DFT results

crystal & symmetry & case & measured & theory & result \\
\hline
MoB-type WB & - & - & - & r²SCANh & elastic constant C33 641 GPa; elastic constant C44 252 GPa; elastic constant C66 282 GPa \\
chalcopyrite SnCdAs$_{2}$ & - & - & Young's modulus 75.3 GPa & vdW-DF3-opt2 & isotropic shear modulus 22.7 GPa; isotropic Young's modulus 59.2 GPa; isotropic Poisson's ratio 0.305; elastic constant C11 70.2 GPa; elastic constant C12 41.1 GPa; elastic constant C13 41.2 GPa \\
orthorhombic SnCd$_{2}$O$_{4}$ & - & on the r2SCAN structure & - & B3LYP & computed band gap 2.4 eV \\
6H-ZnBa$_{3}$Sb$_{2}$O$_{9}$ & - & - & static permittivity 13 (ceramic, at 7.7 GHz) & HSEsol & static dielectric constant 20 \\
SbTeI & C2/m & - & volume 34.63 Å³/atom (diffraction) & LAK & volume 40 Å³ per atom \\
BaLiB$_{9}$O$_{15}$ & R$\bar{3}$c & - & a = 10.982, c = 17.067 Å (diffraction) & revPBE & lattice constant a 11.293 Å; lattice constant c 17.364 Å \\
hexagonal HfB$_{2}$ & - & - & bulk modulus 210 GPa (298 K, derived from measured Young's and shear moduli; common value for TiB2, ZrB2 and HfB2) & AM05 & bulk modulus 268 GPa \\
scheelite-type WCaO$_{4}$ & - & - & formation enthalpy -1645.2 kJ/mol, or -2.8418 eV/atom (single crystal, 298 K) & DFT-PBE & formation energy -2.7 eV per atom \\